{"formula": "rock-salt SnTe", "sg": "Fm-3m", "case": "-1% biaxial strain in the (001) plane", "xc": "PBE", "volume [Å³ per atom]": 32.8, "measured": "unstrained SnTe (Fm-3m): volume = 31.45 Å³/atom (diffraction)"}
{"formula": "CsRbLi4Cl6", "sg": "C2/m", "case": "+1% biaxial strain in the (001) plane", "xc": "PBE", "longest distance from Rb to its first shell of neighbours [Å]": 4.487, "strain normal to the (001) plane [%]": -0.446}
{"formula": "TiSi3O8", "sg": "Cmmm", "xc": "PBEsol", "calculated band gap [eV]": 1.74}
{"formula": "monoclinic copper germanium sulfide", "sg": "Cc", "xc": "PBEsol", "mean distance from the S site to its 4 nearest neighbours [Å]": 2.275}
{"formula": "ordered Zr0.5Ti0.5O2", "sg": "Cmmm", "xc": "LDA", "calculated band gap [eV]": 2.16, "measured": "Zr0.5Ti0.5O2 (alloy, Pbcn): band gap = 3.65 eV (diffuse reflectance at room temperature)"}
{"formula": "CoPdGe2", "sg": "P2_1", "xc": "PET-OMat-S (machine-learned potential)", "lowest optical phonon at the zone centre (negative if imaginary) [cm⁻¹]": 75.24}
{"formula": "Ga6Al2NP7", "sg": "Pm", "case": "biaxial ε∥ = +0.8%, (100) plane", "xc": "PBE+D3(BJ)", "calculated smallest direct gap [eV]": 0.744}
{"formula": "tungsten ditelluride (WTe2)", "sg": "R3m", "xc": "r2SCAN+rVV10", "remark": "without LO-TO splitting", "highest zone-center phonon [cm⁻¹]": 244}
{"formula": "ordered Ba0.5Ca0.5ZrO3", "sg": "I-42m", "xc": "SCAN", "hole mass (harmonic mean over directions) [m_e]": 1.357}
{"formula": "Cu3VO4", "sg": "I-42m", "xc": "PBE", "volume [Å³ per atom]": 11.9}
{"formula": "ordered Sn0.25Si0.25Ge0.5", "sg": "P3m1", "xc": "MACE-MPA-0 (machine-learned potential)", "volume [Å³ per atom]": 25.3}
{"formula": "HfGeSi4P8", "sg": "I-4", "xc": "MACE-MPA-0 (machine-learned potential)", "volume [Å³ per atom]": 19.2}
{"formula": "ordered Hf0.5Zr0.5GeO4", "sg": "P422", "case": "biaxial ε∥ = +1.2%, (001) plane", "xc": "PBEsol", "lattice constant a [Å]": 5.159, "lattice constant c [Å]": 4.658, "density [g/cm³]": 7.273, "mean distance to the nearest neighbour [Å]": 1.864, "shortest distance from Ge to its first shell of neighbours [Å]": 1.796, "longest distance from Ge to its first shell of neighbours [Å]": 1.796}
{"formula": "CsCr4O8", "sg": "I4/m", "xc": "PBE+U", "magnetic moment [μB per atom]": 0.69}
{"formula": "CoPdGe", "sg": "P-62m", "xc": "PBE", "density [g/cm³]": 9.580, "mean distance to the nearest neighbour [Å]": 2.431, "lattice constant a [Å]": 6.197, "lattice constant c [Å]": 3.721, "mean distance from the Co site to its 4 nearest neighbours [Å]": 2.394}
{"formula": "Zn4SSe2Te", "sg": "Amm2", "xc": "Stillinger-Weber (force field)", "shear modulus (Hill average) [GPa]": 34.15, "Young's modulus (Hill average) [GPa]": 89.63, "Poisson's ratio (Hill average)": 0.312, "longitudinal speed of sound in a polycrystal [km/s]": 4.955, "transverse speed of sound in a polycrystal [km/s]": 2.589, "elastic Debye temperature [K]": 300.7}
{"formula": "Nb4VN5", "sg": "C2/m", "xc": "HSE06", "remark": "not the ground state", "largest spin moment on one atom [μB]": 1.734}
{"formula": "HfO2", "case": "sheet, -1.2% biaxial strain in its plane", "xc": "PBE", "ionization energy [eV]": 8.00}
{"formula": "octalithium stannate (Li8SnO6)", "sg": "R-3", "case": "(10-10) biaxial strain, ε∥ = +2%, ε⊥ = 0", "xc": "PBEsol", "remark": "doubtful", "hole mass (harmonic mean over directions) [m_e]": 1.924}
{"formula": "strontium subnitride (Sr2N)", "sg": "R-3m", "case": "under uniaxial strain of +2.4% in the [0001] direction, other dimensions fixed", "xc": "PBEsol", "remark": "without LO-TO splitting", "highest zone-center phonon [cm⁻¹]": 356}
{"formula": "RbTlCrF6", "sg": "Imma", "xc": "PBE+U", "formation energy [eV per atom]": -2.74}
{"formula": "SrFe2P2O8", "sg": "R-3", "xc": "PBE+U", "lattice constant a [Å]": 4.885, "lattice constant c [Å]": 22.75}
{"formula": "PbSi2S", "sg": "Cm", "xc": "LDA", "lowest optical phonon at the zone centre (negative if imaginary) [cm⁻¹]": 29.58}
{"formula": "ZrWAs2O2", "sg": "Cm", "xc": "PBE", "mean distance from the As site to its first shell of neighbours [Å]": 2.542}
{"formula": "La4CuAlO8", "sg": "C2/m", "case": "(010) biaxial strain, ε∥ = +2.4%, ε⊥ = 0", "xc": "PBE+U", "remark": "doubtful", "electron effective mass [electron masses]": 1.56}
{"formula": "marcasite FeS2", "sg": "Pnnm", "case": "-1.6% uniaxial strain along [001]", "xc": "LDA", "remark": "without LO-TO splitting", "highest zone-center phonon [cm⁻¹]": 496, "measured": "unstrained FeS2 (Pnnm): highest zone-centre phonon = 455 cm⁻¹ (Raman scattering)"}
{"formula": "La2CdSnO6", "sg": "P2_1/c", "xc": "LDA", "calculated smallest direct gap [eV]": 1.141}
{"formula": "Ca3RuMnO7", "sg": "I4mm", "xc": "r2SCAN", "magnetic moment [μB per atom]": 0.39}
{"formula": "In3GaAl2N6", "sg": "Cm", "case": "-3% uniaxial strain along [100]", "xc": "HSE06@PBE", "calculated band gap [eV]": 1.74}
{"formula": "ordered Mo0.5W0.5N", "sg": "P-3m1", "case": "-3.6% [0001] uniaxial strain", "xc": "PET-OMAD-S (machine-learned potential)", "energy relative to the unstrained cell [meV/atom]": 21.80, "uniaxial stress, positive in tension [GPa]": -20.15}
{"formula": "powellite (calcium molybdate)", "xc": "LDA", "volume [Å³ per atom]": 12.2, "measured": "volume = 12.99 Å³/atom (298 K, diffraction)"}
{"formula": "Pd3Rh3SbBi5", "sg": "Cm", "case": "-1.2% [010] uniaxial strain", "xc": "PBE", "longest distance from Rh to its first shell of neighbours [Å]": 2.926, "mean transverse strain [%]": 0.477}